Simulation summary

α-CsReO4 [I41/amd, no. 141] / DFT-PBE / theoretical direct band gap 4.439 eV
GeSb2Te4, isolated sheet / DFT-PBEsol / theoretical direct band gap 0.512 eV
Ge4SSeTe2, sheet / vdW-DF-cx / theoretical direct band gap 0.792 eV
trigonal ordered Ga0.75Al0.25As [P3m1, no. 156], +1.5% uniaxial strain along [0001], other dimensions held / GW (G0W0 from PBE) / theoretical direct band gap 1.232 eV; vs experiment: Ga0.75Al0.25As (alloy, F-43m): band gap 1.81 eV (film, 300 K, direct, reflectivity)
ScNbN2O [Cmmm], +2% uniaxial strain along [010], other dimensions held / GLLB-SC / theoretical direct band gap 3.053 eV
zinc-blende GaN [F-43m], +2.4% biaxial strain in the (110) plane, other dimensions held / HSE06@PBE / theoretical direct band gap 2.551 eV; vs experiment: unstrained GaN (zincblende, F-43m): band gap 3.3 eV (0 K)
hexagonal GaP [P63mc, no. 186], on the lattice of GaAs / DFT-PBEsol / theoretical direct band gap 0.797 eV; vs experiment: GaP (P63mc): band gap 2.19 eV (nanostructure, film, 10 K, photoluminescence excitation)
trigonal LiNbO3 / DFT-PBEsol / theoretical direct band gap 3.500 eV; vs experiment: smallest direct gap 3.8 eV (single crystal, optical absorption)